- CuPt-ordered AlInP2, (11-20)-oriented surface, 6.1 Å thick film: PBE+D3 E_vac − E_CBM 4.70 eV
- AlBN2 (Pmc21), (010) surface, 5.0 Å film: PBEsol E_vac − E_CBM 4.11 eV
- orthorhombic SnSi3 (Fmm2), (010)-oriented surface, H-terminated 14.4 Å slab: PBE E_vac − E_CBM 3.87 eV
- Mo4TeSe7, nanosheet: PBE (remark: doubtful) E_vac − E_CBM 3.98 eV
- Mg2AsI (R3m), (11-20) surface, 11.2 Å film: r2SCAN E_vac − E_CBM 3.48 eV
- aluminium antimonide, (11-20) thin film, approximately 11 Å thick, with P on the outermost Sb sites: HSE06 E_vac − E_CBM 3.84 eV
- tetragonal GaIn2P3 (I-4m2), (100)-oriented surface, 8.1 Å thick film: PBE E_vac − E_CBM 3.90 eV
- Bi2Te2Se, nanosheet: PBE (remark: doubtful) E_vac − E_CBM 4.90 eV
- monoclinic InSe (C2/m), sheet, 2 layers: HSE06@PBE E_vac − E_CBM 3.73 eV [experiment: InSe (layered, R3m): electron affinity = 4.45 eV (few layers)]
- rhombohedral Al2TeSe (R3m), nanosheet, thickness 1 layer: r2SCAN+rVV10 (remark: doubtful) E_vac − E_CBM 3.60 eV
- orthorhombic boron nitride (Fmm2), nanosheet, 2-layer slab: rev-vdW-DF2 E_vac − E_CBM 1.83 eV [experiment: BN (cubic, F-43m): electron affinity = -0.3 eV]
- zinc-blende ZnSe, (110)-oriented surface, 10.1 Å thick film: PBEsol+D3(BJ) E_vac − E_CBM 4.03 eV [experiment: electron affinity = 4.12 eV ((110) face, photoemission ionisation energy minus band gap)]
- orthorhombic Al2GaP2As (Imm2), (010)-oriented surface, 17.8 Å thick film: PBE+D3(BJ) E_vac − E_CBM 4.18 eV
- CdSe, (10-10) film, about 11 Å thick: WC E_vac − E_CBM 4.50 eV
- CuBiOTe (P4/nmm), (100) surface, 8.0 Å film: r2SCAN E_vac − E_CBM 3.63 eV
- rhombohedral Cd5SSe4 (R3m), (11-20)-oriented surface, 6.5 Å thick film: PBE E_vac − E_CBM 4.20 eV